DFT results

Formula  Symmetry  Case  Method  Remark  Result  lab value
Pb3Sn2TiO9  Pm  -  r²SCAN  -  formation energy from the elements -1.9 eV per atom  -
Cd2Zn2S3Se  Cm  -  SevenNet-l3i5 (machine-learned potential)  -  compression modulus 57 GPa  -
MoZrN2  P-6m2  -  WC  -  mean density of states in a window of roughly ±0.2 eV centred on E_F 0.527 states/eV per atom  -
LaB6  Pm-3m  -  r²SCAN  -  DOS at E_F 0.123 states/eV per atom  -
HfTiO4  I4_1md  biaxially strained by +2.25% in the (001) plane  GGA-PBEsol  -  electron effective mass 1.26 m_e  -
LaYO3  P3m1  biaxially strained by -2.4% in the (11-20) plane  GW (G₀W₀@PBE)  -  calculated electronic band gap 5.4 eV  -
Ti3SiO8  Cmmm  at the lattice parameters of Sn3SiO8  GGA-PBEsol  -  mean distance to the closest neighbouring atom 1.933 Å; average Ti-site bond length (6 nearest neighbors) 2.037 Å  -
SrPbTiSnS6  F-43m  -  vdW-DF-cx  -  calculated electronic band gap 0.0 eV  -
Cu2TlSe2  I4/mmm  -  PET-OMat-S (machine-learned potential)  -  formation energy from the elements -0.3 eV per atom  formation enthalpy = -118.6 kJ/mol (298 K, EMF of cells with a Cu+ solid electrolyte)
MnFeAs2O7  C2  -  PBE+U  -  cell length a 6.764 Å; b 8.913 Å; unit-cell parameter c 4.850 Å; β (conventional cell) 102.1 degrees  -
GeSi3  Pmn21  +1.5% biaxial strain in the (001) plane  GFN1-xTB (tight binding)  doubtful: the gap is so narrow that the bands may be inverted  harmonic mean of the directional hole effective masses 0.256 m_e  -
PtRh2Ni3Al6  Pmm2  biaxially strained by +1.5% in the (100) plane  GGA-PBEsol  -  cell length a 2.841 Å; b 5.927 Å; unit-cell parameter c 9.178 Å; D_calc 7.938 g/cc; mean distance to the closest neighbouring atom 2.540 Å; minimum first-shell distance around Rh 2.552 Å  -
In2AlGaO6  Imm2  -  GGA-PBE  -  electron effective mass 0.40 m_e  -
Co2Mn3SbO8  R-3m  -  PBE+U  -  magnetic moment 0.6 μB per atom  -
TiO2  P3121  on the lattice of SnO2  GLLB-SC  -  calculated electronic band gap 6.0 eV  unstrained TiO2 (phase not stated): band gap = 2.9 eV
Ba2MgCrO6  P4/mmm  -  GGA-PBEsol  -  mean density of states in a window of roughly ±0.2 eV centred on E_F 0.349 states/eV per atom  -